r²SCAN gives Zn_Au in InAu2Lu2 in P4/mbm (1 of 12 replaced) a D(E) averaged from about 0.4 eV below to about 0.4 eV above E_F of 0.502 states/eV per atom.

HSE06 gives Ga_i^0 in GaPd6Ba2As in R-3m (periodic cell with 30 atoms) (remark: doubtful: the average over energy may be far from the value at the Fermi level itself, and can even change the other way) a D(E) averaged from about 0.4 eV below to about 0.4 eV above E_F of 0.233 states/eV per atom.

PBEsol predicts that InScSi2O7 in Imma has a polycrystalline shear wave velocity of 4.912 km/s and a Debye temperature (elastic) of 773.1 K.

WC gives a (10-10) slab of Cu3Co2Ti3 in P-62m (16.8 Å thin film) a calculated VBM–CBM gap of 0.00 eV.

LDA gives Mn2CoSb in F-43m a D(E) averaged from about 0.4 eV below to about 0.4 eV above E_F of 0.844 states/eV per atom, a spin polarization P close to the Fermi level of 63.29 % and a highest spin magnetic moment among all atomic sites of 2.828 Bohr magnetons.

DD-r2SCANH gives Ca5MgS6 in C2/m a calculated widest gap in the density of states around E_F of 4.292 eV and a calculated HOMO-LUMO gap of 4.292 eV.

HSE06 gives Pb_In in InZr5 in P-62m (1 of 6 replaced) a substitutional energy of 0.23 eV.

r2SCAN+rVV10 predicts that Ag4CdGe2S7 in Cc has a formation energy from the elements of -0.42 eV per atom.

r²SCAN gives Cu_Ir in IrMgGe in P4/nmm (1 of 8 replaced) a substitutional energy of 1.33 eV.

r²SCAN predicts that Sn substituting for Sb in Y6FeSb2 in P-62m (16.7% Sn) has a D(E) averaged from about 0.4 eV below to about 0.4 eV above E_F of 0.722 states/eV per atom, a spin polarization P close to the Fermi level of -0.04 %, a total magnetic moment per cell of 2.258 Bohr magnetons and a highest spin magnetic moment among all atomic sites of 2.497 Bohr magnetons.

WC predicts that a (100) slab of dicobalt nitride in Pnnm (6.3 Å thin film) (remark: doubtful: it includes the strain energy of another functional's geometry) has a surface energy per unit area of 3.11 J m⁻².

PBEsol gives GaFe4Hf5 in P4/mmm a V/N of 15.5 Å³ per atom.

r²SCAN gives Va_Pd^0 in Sn12AuPd6 in R-3 (periodic cell with 38 atoms) a D(E) averaged from about 0.4 eV below to about 0.4 eV above E_F of 0.450 states/eV per atom.

HSE06 gives CrRaS2 in P4/nmm (remark: doubtful: it includes the strain energy of another functional's geometry) a formation energy from the elements of -1.59 eV per atom.

r2SCAN+SOC gives Zr_Y (16-fold site) in Zn2Cu7Y3 in C2/m (1 of 9 replaced) (remark: doubtful: it includes the strain energy of another functional's geometry) a substitutional energy of 0.39 eV.

PBEsol gives Li_Ge in A15 V3Ge in Pm-3n (1 of 8 replaced) a D(E) averaged from about 0.4 eV below to about 0.4 eV above E_F of 1.304 states/eV per atom.

PBEsol gives Ag2BeSiTe3Se in P1 a Poisson's ratio from the Hill-averaged bulk and shear moduli of 0.335, a longitudinal sound speed in the polycrystalline material of 3.800 km/s, a polycrystalline shear wave velocity of 1.893 km/s and a Debye temperature (elastic) of 214.1 K.

LDA predicts that Va_B^0 (next to 3 As and 1 Sb) in B6P2AsSb3 in P3m1 (48-atom supercell, referenced to the pure elements) (remark: doubtful: it includes the strain energy of another functional's geometry) has a defect formation enthalpy ΔH_f of 1.62 eV.

r²SCAN gives Va_Rh^0 (site 1 of 2) in Rh3Ta2 in Fdd2 (30-atom cell, Rh-rich growth conditions) a defect formation enthalpy ΔH_f of 2.35 eV.

PBEsol predicts that a (110) slab of AlAuS2 in P2/c (15.7 Å thin film) has an ionization energy of 6.14 eV.

PBEsol+DMFT predicts that a neutral In vacancy (site 1 of 2) in CoPd12In3 in P4/mmm (32-atom cell) has a largest long-lived d-shell local moment in the paramagnetic state of 1.857 Bohr magnetons and a largest instantaneous d-electron local moment of 1.984 Bohr magnetons.

r²SCAN gives Ir2Ni3 in R-3m a D(E) averaged from about 0.2 eV below to about 0.2 eV above E_F of 1.078 states/eV per atom, a spin polarization P close to the Fermi level of -37.43 % and a highest spin magnetic moment among all atomic sites of 0.924 Bohr magnetons.

MACE-MPA-0+D3(BJ) (machine-learned potential) predicts that a sheet of BiSbSeTe2 in R-3m (thickness 1 layer) has a cleavage energy of 0.44 J m⁻².

PET-OMat-S (machine-learned potential) gives TiNbCo2Cu in Pmc21 a bulk modulus B of 165 GPa.

rev-vdW-DF2 predicts that ZrClBr2 in Cmcm has a D(E) averaged from about 0.4 eV below to about 0.4 eV above E_F of 0.690 states/eV per atom.

r²SCAN predicts that Va_Zr^0 in NiFe3Zr2 in P63/mmc (periodic cell with 36 atoms) (remark: doubtful) has a D(E) averaged from about 0.4 eV below to about 0.4 eV above E_F of 0.916 states/eV per atom, a spin polarization P close to the Fermi level of -1.96 %, a total magnetic moment per cell of 3.788 Bohr magnetons and a highest spin magnetic moment among all atomic sites of 2.608 Bohr magnetons.

SG4 gives a (001) film of Ru6Ti5As (slab thickness of about 13 Å, surface indexed in the ordered cell) a work function φ of 4.54 eV.

PBEsol gives neptunium antimonide in Fm-3m a V/N of 28.7 Å³ per atom. As measured, it has a volume of 30.58 Å³/atom (diffraction).

LAK gives Hg3BeTe4 in I-42m (remark: doubtful: it includes the strain energy of another functional's geometry) a formation energy from the elements of -0.08 eV per atom.

PBEsol gives Mg3CuZn2CdSi2 in Amm2 a calculated VBM–CBM gap of 0.00 eV.

PBEsol+DMFT gives Pd_Lu in M'-lutetium tantalate in P2/c (1 of 4 replaced) a largest long-lived d-shell local moment in the paramagnetic state of 0.752 Bohr magnetons and a largest instantaneous d-electron local moment of 1.188 Bohr magnetons.

HSE06 gives F substituting for O in Ba2Mn2As2O in C2/m (1 in 4) a calculated widest gap in the density of states around E_F of 1.591 eV and a calculated HOMO-LUMO gap of 0.000 eV.